Task: estimate the GGA-PBE result for CaZn3O4 in Cm, #8.
Answer: V/N 13.7 A^3/atom

Q: What does GGA-PBE give for Re4Co3B4 in P4/mbm?
A: The V/N is 10.2 A^3/atom.

Q: What does LDA give for Os2CdZn4Ga in R-3m, #166?
A: The V/N is 13.8 A^3/atom.

Task: estimate the PET-OMat-S (machine-learned potential) result for AlBP2 in P3m1, #156 (+1% biaxial strain parallel to (0001)).
Answer: V/N 16.4 A^3/atom

Experimentally, Au3In (Pmmn) has a volume of 17.98 Å³/atom (diffraction).
Q: What does GGA-PBEsol give for Au3In in Fm-3m, #225?
A: The V/N is 18.0 A^3/atom.

Q: What does SevenNet-l3i5 (machine-learned potential) give for Ge2Pb3C3Sn2 in R3m, #160 (remark: doubtful: it relaxed to a cell whose proportions differ from the given one's by over 8%)?
A: The V/N is 22.7 A^3/atom.

Task: estimate the EAM (force field) result for Co2Ag in I4/mcm, #140.
Answer: V/N 14.5 A^3/atom

Task: estimate the PET-MAD-S 1.6 (machine-learned potential) result for ordered PdSi0.25Ge0.75 in Pm, #6.
Answer: V/N 15.9 A^3/atom

Task: estimate the GGA-PBEsol result for ordered Y3Al0.5Ga0.5C in Fm-3m, #225.
Answer: V/N 22.4 A^3/atom

Measurements on unstrained SiC (24-layer polytype, R3m) find a volume of 10.37 Å³/atom (diffraction).
Q: What does CHGNet 0.3.0 (machine-learned potential) give for 4H-SiC in P63mc, #186 (uniaxial [1-100] strain of +1.6%)?
A: The V/N is 10.5 A^3/atom.

Task: estimate the GGA-PBE result for K2LiOs2O6 in R-3, #148 (uniaxial [0001] strain of -0.8%).
Answer: V/N 14.2 A^3/atom

Q: What does PET-OMat-S (machine-learned potential) give for TaW2Mo2 in Fmm2?
A: The V/N is 16.4 A^3/atom.

Q: What does GGA-PBE give for ordered PbS0.5Se0.5 in R-3m, #166?
A: The V/N is 28.5 A^3/atom.

Task: estimate the PW91 result for RuCoAl2 in I4/mmm, #139 (uniaxial [100] strain of -1%).
Answer: V/N 12.7 A^3/atom

Task: estimate the SevenNet-l3i5 (machine-learned potential) result for Zr2Ti2NbN5 in Immm, #71 (under an applied pressure of 8 GPa).
Answer: V/N 10.7 A^3/atom

When ZrGeO4 (I41/a) is measured, the volume is 10.41 Å³/atom (diffraction).
Task: estimate the SevenNet-0 (machine-learned potential) result for ZrGeO4 in P4/nbm, #125.
Answer: V/N 10.7 A^3/atom

Task: estimate the GGA-PBEsol result for Nb2InC MAX phase (+0.75% biaxial strain parallel to (11-20)).
Answer: V/N 15.6 A^3/atom

Q: What does rVV10 give for ordered GeS0.5Se0.5 in Pm, #6 (+3% biaxial strain parallel to (001))?
A: The V/N is 24.7 A^3/atom.

Q: What does GGA-PBE give for CaMnAsBi in I4/mmm (+4.5% biaxial strain in the (001) plane)?
A: The V/N is 25.9 A^3/atom.

Q: What does MACE-MPA-0 (machine-learned potential) give for LaEuRu4Al6 in P6/mmm, #191?
A: The V/N is 18.0 A^3/atom.

Measurements on NbO2 (I41/a) find a volume of 11.68 Å³/atom (diffraction).
Task: estimate the MACE-MPA-0 (machine-learned potential) result for NbO2 in C2/m, #12.
Answer: V/N 14.0 A^3/atom

Task: estimate the LDA result for GaAlNSb in P3m1, #156.
Answer: V/N 17.7 A^3/atom

Q: What does GGA-PBEsol give for MnCo4Ni3 in P-4m2, #115 (+0.8% biaxial strain parallel to (100))?
A: The V/N is 10.6 A^3/atom.

In experiments on unstrained InGaO3 (P63/mmc), the volume is 11.42 Å³/atom (diffraction).
Task: estimate the LDA result for InGaO3 in P63/mmc, #194 (+0.8% biaxial strain parallel to (0001)).
Answer: V/N 11.3 A^3/atom